DFT results

* monoclinic BaMgTe4 (No. 14): LAK volume 38 Å³ per atom
* Zn3HgTe4 (R3m): DFT (PBEsol) volume 30 Å³ per atom
* rhombohedral Sb2Te3 (No. 166), -0.5% biaxial strain in the (0001) plane: CHGNet 0.3.0+D3(BJ) (machine-learned potential) volume 32 Å³ per atom; vs experiment: unstrained Sb2Te3 (R-3m): volume = 31.97 Å³/atom (302 K, diffraction)
* orthorhombic WPO5 (No. 62), +0.5% biaxial strain in the (001) plane: DFT (PBEsol) volume 14 Å³ per atom; vs experiment: unstrained WPO5 (Pna21): volume = 13.67 Å³/atom (diffraction)
* hexagonal Mo3WS8 (No. 187): GFN1-xTB (tight binding) (remark: doubtful: it relaxed to a cell whose proportions differ from the given one's by over 8%) volume 18 Å³ per atom
* orthorhombic Hf3Ni2Si3 (No. 63), +1% biaxial strain in the (001) plane: PET-OMat-S (machine-learned potential) volume 15 Å³ per atom; vs experiment: unstrained Hf3Ni2Si3 (Cmcm): volume = 15.35 Å³/atom (diffraction)
* tetragonal Cr2Mn2C (No. 123): vdW-DF volume 11 Å³ per atom
* rhombohedral ZnSnBi2 (No. 160): PET-OMat-S (machine-learned potential) volume 36 Å³ per atom
* trigonal CrW3CN3 (No. 156): DFT (PBEsol) volume 10 Å³ per atom
* trigonal Sn4Si4C5Ge3 (No. 156): rev-vdW-DF2 volume 17 Å³ per atom
* trigonal W4SSe7 (No. 156): PBE+D3(BJ) volume 19 Å³ per atom
* monoclinic TaVS5 (No. 6), at 10 GPa: DFT (LDA) volume 16 Å³ per atom
* rhombohedral Si5C3Ge2 (No. 160): PET-OMAD-S (machine-learned potential) volume 14 Å³ per atom
* hexagonal FeB2 (No. 191), +2.4% uniaxial strain along [0001]: CHGNet 0.3.0 (machine-learned potential) volume 7 Å³ per atom; vs experiment: unstrained FeB2 (P6/mmm): volume = 8.12 Å³/atom (diffraction)
* monoclinic NbPtS4 (No. 10), at 6 GPa: DFT (PBEsol) volume 17 Å³ per atom
* tetragonal AuMnSb (No. 119): SevenNet-0 (machine-learned potential) (remark: doubtful) volume 23 Å³ per atom; vs experiment: AuMnSb (F-43m): volume = 21.58 Å³/atom (diffraction)
* WNbTe4 (P-6m2), at 4 GPa: DFT (LDA) volume 23 Å³ per atom
* Y3Pd4 (R-3): MEAM (force field) volume 20 Å³ per atom
* MoIrCoNi (Pmmm): DFT (PBEsol) volume 12 Å³ per atom
* orthorhombic Mg2CdZn2O5 (No. 44): r²SCAN+D3(BJ)-ATM volume 13 Å³ per atom
* hexagonal CaMgCuS3 (No. 174), +1% uniaxial strain along [0001]: DFT (PBE) volume 21 Å³ per atom
* Pb2ZrTiO6 (Pmm2): DFT (PBE) volume 14 Å³ per atom
* La3Mn3Al2C2 (P-4m2): MACE-MPA-0 (machine-learned potential) (remark: doubtful: it relaxed to a cell whose proportions differ from the given one's by over 8%) volume 19 Å³ per atom
* orthorhombic AgSe2NbO7 (No. 63): vdW-DF-cx volume 14 Å³ per atom; vs experiment: volume = 14.10 Å³/atom (293 K, diffraction)